Simulation summary

According to HSE06, ordered Hg₀.₅Mg₀.₅Se₀.₇₅Te₀.₂₅ (P4̄m2) has a calculated VBM–CBM gap of 1.0 eV.
At the HSEsol level, MgHf₂C (R3m) shows a calculated VBM–CBM gap of 0.0 eV.
According to PBEsol, RhPt (P4/nmm) has a calculated VBM–CBM gap of 0.0 eV.
At the r2SCAN level, Hf₂NiGa₃ (R3̄m) shows a calculated VBM–CBM gap of 0.0 eV.
According to r2SCAN, CaYCuAl (F4̄3m) has a calculated VBM–CBM gap of 0.0 eV.
According to HSE06, ordered Zn₀.₅Cd₀.₅Te (P4̄m2) has a calculated VBM–CBM gap of 1.8 eV.
According to PBEsol, Mo₃W₂Ru (P4/mmm) (same cell size and shape as Ta₃W₂Ru) has a calculated VBM–CBM gap of 0.0 eV.
According to HSE06+D3(BJ), ordered TiS₀.₅Se₁.₅ (Pm) has a calculated VBM–CBM gap of 0.0 eV.
According to HISS, Zr₂N (P4₂/mnm) (same cell size and shape as Ti₂N) has a calculated VBM–CBM gap of 0.0 eV.
In the lab, unstrained CdSe (sphalerite, F-43m) shows a band gap of 1.7 eV (300 K, direct). At the HSE06 level, sphalerite-type CdSe (biaxial ε∥ = +1.5%, (111) plane) shows a calculated VBM–CBM gap of 1.4 eV.
According to r2SCAN0, LuZnPO (R3̄m) (ε_[11̄00] = -1.6%, uniaxial) has a calculated VBM–CBM gap of 2.5 eV.
In experiments on LaWN3 (R3c), the band gap is 1.2 eV (powder). According to B3PW91, LaWN₃ (P2₁/m) has a calculated VBM–CBM gap of 3.0 eV.
Experimentally, unstrained Sc2O3 (Ia-3) has a band gap of 6.3 eV. According to HSE06, Sc₂O₃ (R3̄) (same cell size and shape as In₂O₃) has a calculated VBM–CBM gap of 5.6 eV.
According to LDA, SrHOBr (P3m1) has a calculated VBM–CBM gap of 3.9 eV.
Experimentally, unstrained V3Ir (A15, Pm-3n) has a band gap of 0 eV (a metal, no gap). According to PBEsol, A15 V3Ir (Pm-3n) (+3% uniaxial strain along [001], other dimensions held) has a calculated VBM–CBM gap of 0.0 eV.
Measurements on AgAlS2 (I-42d) find a band gap of 3.13 eV (chalcopyrite). At the WC level, chalcopyrite AgAlS2 (I-42d) shows a calculated VBM–CBM gap of 1.8 eV.
At the HISS level, W5Cr (P4/mmm) shows a calculated VBM–CBM gap of 0.0 eV.
Measurements on unstrained PtGe2 (Pnnm) find a band gap of 0 eV (metallic, no gap). At the HSE06 level, PtGe₂ (Pnnm) (ε_[001] = +3.6%, uniaxial) shows a calculated VBM–CBM gap of 0.0 eV.
At the r2SCAN level, BaGa₃Al₄ (P4/mmm) shows a calculated VBM–CBM gap of 0.0 eV.
According to HSE06, SrCaNI (R3m) has a calculated VBM–CBM gap of 3.1 eV.
According to r2SCAN+D3(BJ), Sb₂Se₂Te (R3̄m) (ε_[0001] = -3%, uniaxial) has a calculated VBM–CBM gap of 0.3 eV.
At the MN15-L level, Ga₃AlN₃P (P3m1) shows a calculated VBM–CBM gap of 0.0 eV.
At the HSE06 level, Au2SnS2Se (Cmc21) shows a calculated VBM–CBM gap of 2.2 eV.
According to MS-PBEl, Ti₂CoAl₃ (R3̄m) (at p = 4 GPa) has a calculated VBM–CBM gap of 0.0 eV.
According to AM05, NiCN2 (P-6m2) has a calculated VBM–CBM gap of 0.0 eV.
According to HSE06, MgAlGaSnAs₄ (I4̄) (at p = 3 GPa) has a calculated VBM–CBM gap of 1.8 eV.
According to HSE06, BaZnTe₂O₇ (Ama2) has a calculated VBM–CBM gap of 3.7 eV.
In the lab, unstrained SiC (4H, P63mc) shows a band gap of 3.3 eV. According to LDA, SiC (Cmmm) (+2.25% shear strain between [010] and [100]) has a calculated VBM–CBM gap of 0.0 eV.
When unstrained SnS (Pnma) is measured, the band gap is 1.1 eV. According to r2SCAN, α-SnS (Pnma) (-0.75% biaxial strain in the (001) plane) has a calculated VBM–CBM gap of 1.1 eV.
At the HSE06 level, ordered Cd₀.₄Zn₀.₆S₀.₆Se₀.₄ (R3m) shows a calculated VBM–CBM gap of 1.8 eV.
According to r2SCAN, RbHPo (Amm2) has a calculated VBM–CBM gap of 0.0 eV.
When GaP (F-43m) is measured, the band gap is 2.24 eV (300 K). According to DD-r2SCANH+SOC, GaP (P42/mnm) has a calculated VBM–CBM gap of 2.0 eV.